formula	space group	case	functional	remark	result	expt.
platinum copper antimonide (Pt6CuSb)	P4/mmm, No. 123	-	r2SCAN meta-GGA	-	density of states within about 0.4 eV of the Fermi energy 0.704 states/eV per atom	-
In4Al7GeAs10Sb2	Pm	close pair	r2SCAN+D3(BJ)-ATM	doubtful: it includes the strain energy of another functional's geometry	pair interaction energy (negative = attractive) -0.127 eV	-
zirconium titanium molybdenum carbide (Zr3TiMoC5)	Cm, No. 8	-	HSE06 hybrid DFT	-	density of states within about 0.4 eV of the Fermi energy 0.171 states/eV per atom	-
ordered AlP0.6Sb0.4	Imm2, No. 44	-	ωB97X	-	calculated band-gap energy 5.41 eV	-
titanium cobalt silicide (Ti3CoSi2)	Pnnm, No. 58	-	SevenNet-l3i5 (machine-learned potential)	-	compression modulus 180 GPa	-
lanthanum manganite	R-3c, No. 167	-	r2SCAN meta-GGA	-	formation energy from the elements -3.02 eV atom⁻¹	LaMnO3 (Pnma): formation enthalpy = -1425 kJ/mol (298.15 K, experimental standard enthalpy)
scandium manganese nickel oxide (Sc2MnNiO6)	P21/c, No. 14	neutral missing nickel atom, 40-atom cell, chemical potentials of the pure elements	vdW-DF2	not the ground state; doubtful: it includes the strain energy of another functional's geometry	energy of formation 1.45 eV	-
ordered Sr0.5Ca0.5CuAs	P-3m1, No. 164	-	DFT (PBEsol)	-	density of states within about 0.4 eV of the Fermi energy 0.193 states/eV per atom	-
yttrium manganese iridium silicide (Y2MnIr4Si3)	P-4m2, No. 115	lanthanum atom occupying an yttrium lattice site, substitution level 1/8	r2SCAN meta-GGA	not the ground state	ΔE_sub 0.27 eV	-
ZrSe2Cl2	C2/m	-	HSE06+D3	-	mean spacing of neighbouring layers 6.479 Å	-
ordered Sr0.25Ca0.75Zn2	P3m1, No. 156	neutral interstitial hydrogen atom, periodic cell with 36 atoms	r2SCAN meta-GGA	-	density of states within about 0.4 eV of the Fermi energy 0.413 states/eV per atom	-
Zr-Sn compound Zr8Sn	-	(110)-oriented slab, ~14 Å thick ({100} of the parent cubic lattice), outermost Zr replaced by Hf	HSEsol	-	calculated band-gap energy 0.00 eV	-
Pb2CdS3	Immm	(100) surface, 8.0 Å film	WC	-	calculated minimum direct band gap 1.705 eV	-
tin platinum sulfide (SnPtS4)	P3m1, No. 156	neutral tin-on-platinum antisite, periodic cell with 24 atoms	rev-vdW-DF2	-	calculated maximum bandgap in the neighbourhood of the Fermi energy 0.695 eV; calculated HOMO-LUMO energy gap ΔEHL 0.695 eV	-
lanthanum copper phosphide (LaCu2P2)	I4/mmm, No. 139	(100) slab, film thickness 3.9 Å	r2SCAN meta-GGA	-	E_surf 1.02 J/m^2	-
Ba2AlSiP	P-1	-	DFT (PBEsol)	-	a-axis lattice constant 4.322 Å; lattice parameter b 7.892 Å; lattice parameter c 9.550 Å	-
magnesium copper tin sulfide (MgCuSnS4)	Imma, No. 74	bismuth atom occupying a magnesium lattice site, substitution level 1/4	DFT-LDA	-	density of states within about 0.4 eV of the Fermi energy 0.516 states/eV per atom	-
Ir-Rh compound Ir3Rh5	P4/mmm, No. 123	(110) slab, film thickness 9.5 Å	MACE-MPA-0 (machine-learned potential)	-	E_surf 2.58 J/m^2	-
calcium thallium bromide (CaTlBr3)	P21/m, No. 11	-	rVV10	-	electron effective mass 0.58 m₀	-
BaSrIr4CuSb3	I212121, No. 24	-	r2SCAN meta-GGA	-	formation energy from the elements -0.48 eV atom⁻¹	-
Y-Pt-Ga-Sn compound Y3PtGa3Sn2	P-62m, No. 189	-	r2SCAN meta-GGA	-	formation energy from the elements -0.81 eV atom⁻¹	-
Bi2Te3-type diindium tritelluride	-	-	optB88-vdW	-	volume 32.3 Å3/atom	In2Te3 (F-43m): volume = 35.18 Å³/atom (diffraction)
3R graphite (carbon)	-	substitutional chlorine atom, doped with 3.12% chlorine	DFT-LDA	doubtful	net spin magnetisation per cell 0.419 μB; largest local spin magnetic moment μ_spin 0.031 μB	-
vanadium telluride (V9Te8)	P1, No. 1	-	DFT-LDA	doubtful: the cells may differ in a second way, such as a distortion that only some of them made, so their differences needn't come from the stated change	density of states within about 0.4 eV of the Fermi energy 0.739 states/eV per atom	-